Calculated properties

According to PBEsol on HSE06 bands + SOC, BaAlGeH (P3m1, trigonal) (-1.6% uniaxial strain along [0001]) has an electron mobility at 300 K (mean over directions) of 142.2 cm²/(V s), an electron mobility at 300 K (along the stress) of 51.53 cm²/(V s), an electron mobility at 300 K (across the stress, on average) of 187.5 cm²/(V s), a hole mobility at 300 K (mean over directions) of 171.9 cm²/(V s), a hole mobility at 300 K (along the stress) of 89.55 cm²/(V s) and a hole mobility at 300 K (across the stress, on average) of 213.1 cm²/(V s).

At the PBEsol on HSE06 bands + SOC level, TiSi2C3 (I-4m2) (+3% biaxial strain in the (001) plane) shows an electron mobility at 300 K (mean over directions) of 149.4 cm²/(V s), an electron mobility at 300 K (in the strained plane, on average) of 199.4 cm²/(V s) and a hole mobility at 300 K (in the strained plane, on average) of 188.1 cm²/(V s).

At the PBEsol on HSE06 bands + SOC level, silicon carbide (P3m1, trigonal) shows an electron mobility at 300 K (mean over directions) of 736.1 cm²/(V s), an electron mobility at 300 K (in the basal plane) of 601.0 cm²/(V s), an electron mobility at 300 K (along c) of 1006 cm²/(V s), an electron mobility at 300 K (in the strained plane, on average) of 601.0 cm²/(V s), an electron mobility at 300 K (normal to the strained plane) of 1006 cm²/(V s) and a hole mobility at 300 K (mean over directions) of 116.5 cm²/(V s). In the lab, SiC (4H, P63mc) shows an electron mobility of 1000 cm²/(V s) (bulk mobility), an electron mobility of 1000 cm²/(V s) (in the basal plane) and an electron mobility of 0.1 m²/(V s) (along c). In the lab, SiC (phase not stated) shows a hole mobility of 40 cm²/(V s) (300 K, drift mobility, purest material).

At the PBEsol on HSE06 bands + SOC level, berndtite (tin disulfide) (P-3m1, trigonal) shows an electron mobility at 300 K (mean over directions) of 76.62 cm²/(V s), an electron mobility at 300 K (in the basal plane) of 81.47 cm²/(V s), an electron mobility at 300 K (along c) of 66.92 cm²/(V s), an electron mobility at 300 K (in the strained plane, on average) of 81.47 cm²/(V s), an electron mobility at 300 K (normal to the strained plane) of 66.92 cm²/(V s) and a hole mobility at 300 K (mean over directions) of 15.79 cm²/(V s). Measurements on it find an electron mobility of 46 cm²/(V s) (single crystal, 298 K, n-type, vapor transport, annealed 500 C in sulfur), an electron mobility of 50 cm²/(V s) (single crystal) and an electron mobility of 46 cm²/(V s) (single crystal, 298 K, n-type, vapor transport, annealed 500 C in <1 atm sulfur).

According to PBEsol on HSE06 bands + SOC, rock-salt barium telluride (-2% biaxial strain in the (110) plane) has an electron mobility at 300 K (mean over directions) of 61.78 cm²/(V s), an electron mobility at 300 K (in the strained plane, on average) of 62.50 cm²/(V s), an electron mobility at 300 K (normal to the strained plane) of 60.35 cm²/(V s), a hole mobility at 300 K (mean over directions) of 48.13 cm²/(V s), a hole mobility at 300 K (in the strained plane, on average) of 53.50 cm²/(V s) and a hole mobility at 300 K (normal to the strained plane) of 37.41 cm²/(V s).

According to PBEsol on HSE06 bands + SOC, zinc-blende boron phosphide (at 5 GPa) has an electron mobility at 300 K (mean over directions) of 1340 cm²/(V s) and a hole mobility at 300 K (mean over directions) of 976.7 cm²/(V s). In the lab, BP (F-43m) at ambient pressure shows a hole mobility of 500 cm²/(V s) (300 K, drift mobility, purest material). In the lab, BP (zincblende, F-43m) at ambient pressure shows an electron mobility of 120 cm²/(V s).

According to PBEsol on HSE06 bands + SOC, rock-salt SrTe (Fm-3m) has an electron mobility at 300 K (mean over directions) of 70.03 cm²/(V s) and a hole mobility at 300 K (mean over directions) of 52.67 cm²/(V s).

At the PBEsol on HSE06 bands + SOC level, boron nitride (P-6m2, hexagonal) (at 1.5 GPa) shows an electron mobility at 300 K (mean over directions) of 28.20 cm²/(V s), an electron mobility at 300 K (in the basal plane) of 40.25 cm²/(V s), an electron mobility at 300 K (along c) of 4.089 cm²/(V s), a hole mobility at 300 K (mean over directions) of 72.15 cm²/(V s), a hole mobility at 300 K (in the basal plane) of 103.4 cm²/(V s) and a hole mobility at 300 K (along c) of 9.598 cm²/(V s). In the lab, BN (cubic, F-43m) shows a hole mobility of 500 cm²/(V s) (300 K, p-type, acceptor concentration 5e18 cm-3). In the lab, BN (cubic, F-43m) at ambient pressure shows an electron mobility of 200 cm²/(V s) (300 K) and a hole mobility of 500 cm²/(V s) (300 K). In the lab, BN (zincblende, F-43m) shows an electron mobility of 200 cm²/(V s) (n-type, highest achieved, donor density 6e16 cm-3).

According to PBEsol on HSE06 bands + SOC, AlB3N4 (P-43m) has an electron mobility at 300 K (mean over directions) of 745.6 cm²/(V s) and a hole mobility at 300 K (mean over directions) of 142.5 cm²/(V s).

At the PBEsol on HSE06 bands + SOC level, ZB indium phosphide shows an electron mobility at 300 K (mean over directions) of 3679 cm²/(V s) and a hole mobility at 300 K (mean over directions) of 167.0 cm²/(V s). Experimentally, it has an electron mobility of 4600 cm²/(V s) (cubic, 300 K) and a hole mobility of 150 cm²/(V s) (295 K).

According to PBEsol on HSE06 bands + SOC, MgHgS2 (P-4m2, tetragonal) (-2% uniaxial strain along [001]) has an electron mobility at 300 K (mean over directions) of 213.7 cm²/(V s), an electron mobility at 300 K (along the stress) of 211.6 cm²/(V s) and an electron mobility at 300 K (across the stress, on average) of 214.8 cm²/(V s).

According to PBEsol on HSE06 bands + SOC, ZnO (F-43m) (+1% biaxial strain in the (111) plane) has an electron mobility at 300 K (mean over directions) of 328.4 cm²/(V s), an electron mobility at 300 K (in the strained plane, on average) of 334.2 cm²/(V s) and an electron mobility at 300 K (normal to the strained plane) of 317.0 cm²/(V s). Measurements on unstrained ZnO (P63mc) find an electron mobility of 205 cm²/(V s) (298 K, Hall mobility).

According to PBEsol on HSE06 bands + SOC, wurtzite aluminum nitride (P6_3mc, hexagonal) has an electron mobility at 300 K (mean over directions) of 783.1 cm²/(V s), an electron mobility at 300 K (in the basal plane) of 904.5 cm²/(V s), an electron mobility at 300 K (along c) of 540.1 cm²/(V s), an electron mobility at 300 K (in the strained plane, on average) of 904.5 cm²/(V s), an electron mobility at 300 K (normal to the strained plane) of 540.1 cm²/(V s) and a hole mobility at 300 K (mean over directions) of 69.36 cm²/(V s). As measured, it has an electron mobility of 426 cm²/(V s) and a hole mobility of 14 cm²/(V s) (wurtzite, highest value).

According to PBEsol on HSE06 bands + SOC, B1 barium sulfide (-1.6% biaxial strain in the (110) plane) has an electron mobility at 300 K (mean over directions) of 43.08 cm²/(V s), an electron mobility at 300 K (in the strained plane, on average) of 42.85 cm²/(V s) and an electron mobility at 300 K (normal to the strained plane) of 43.52 cm²/(V s).

According to PBEsol on HSE06 bands + SOC, wurtzite ZnS (P63mc) (-2% biaxial strain in the (11-20) plane) has an electron mobility at 300 K (mean over directions) of 466.4 cm²/(V s), an electron mobility at 300 K (in the strained plane, on average) of 455.5 cm²/(V s), an electron mobility at 300 K (normal to the strained plane) of 488.1 cm²/(V s), a hole mobility at 300 K (mean over directions) of 59.68 cm²/(V s), a hole mobility at 300 K (in the strained plane, on average) of 69.82 cm²/(V s) and a hole mobility at 300 K (normal to the strained plane) of 39.40 cm²/(V s). As measured, unstrained ZnS (phase not stated) has a hole mobility of 10 cm²/(V s) (single crystal, 300 K). As measured, unstrained ZnS (sphalerite, F-43m) has an electron mobility of 180 cm²/(V s) (298 K).

According to PBEsol on HSE06 bands + SOC, MgZnO2 (R-3m, rhombohedral) (+3% biaxial strain in the (0001) plane) has an electron mobility at 300 K (mean over directions) of 228.1 cm²/(V s), an electron mobility at 300 K (in the strained plane, on average) of 223.1 cm²/(V s) and an electron mobility at 300 K (normal to the strained plane) of 237.9 cm²/(V s).

At the PBEsol on HSE06 bands + SOC level, zinc-blende cadmium telluride (F-43m, cubic) (at 3 GPa) (remark: doubtful) shows an electron mobility at 300 K (mean over directions) of 1368 cm²/(V s) and a hole mobility at 300 K (mean over directions) of 133.8 cm²/(V s). In the lab, CdTe (zinc blende, F-43m) at ambient pressure shows a hole mobility of 100 cm²/(V s) (approximate). In the lab, CdTe (zincblende, F-43m) at ambient pressure shows an electron mobility of 1100 cm²/(V s).

At the PBEsol on HSE06 bands + SOC level, MgO (Fm-3m) shows an electron mobility at 300 K (mean over directions) of 295.2 cm²/(V s). As measured, it has an electron mobility of 10 cm²/(V s).

At the PBEsol on HSE06 bands + SOC level, BGaP2 (R3m, rhombohedral) shows an electron mobility at 300 K (mean over directions) of 487.4 cm²/(V s), an electron mobility at 300 K (in the basal plane) of 452.7 cm²/(V s), an electron mobility at 300 K (along c) of 556.6 cm²/(V s), a hole mobility at 300 K (mean over directions) of 565.7 cm²/(V s), a hole mobility at 300 K (in the basal plane) of 721.9 cm²/(V s) and a hole mobility at 300 K (along c) of 253.3 cm²/(V s).

At the PBEsol on HSE06 bands + SOC level, BAlP2 (R3m, rhombohedral) shows an electron mobility at 300 K (mean over directions) of 468.1 cm²/(V s), an electron mobility at 300 K (in the basal plane) of 399.8 cm²/(V s), an electron mobility at 300 K (along c) of 604.5 cm²/(V s), a hole mobility at 300 K (mean over directions) of 275.1 cm²/(V s), a hole mobility at 300 K (in the basal plane) of 369.3 cm²/(V s) and a hole mobility at 300 K (along c) of 86.63 cm²/(V s).

According to PBEsol on HSE06 bands + SOC, InAlN2 (P3m1) has an electron mobility at 300 K (mean over directions) of 883.9 cm²/(V s), an electron mobility at 300 K (in the basal plane) of 849.0 cm²/(V s), an electron mobility at 300 K (along c) of 953.6 cm²/(V s), a hole mobility at 300 K (mean over directions) of 35.16 cm²/(V s), a hole mobility at 300 K (in the basal plane) of 44.75 cm²/(V s) and a hole mobility at 300 K (along c) of 15.96 cm²/(V s).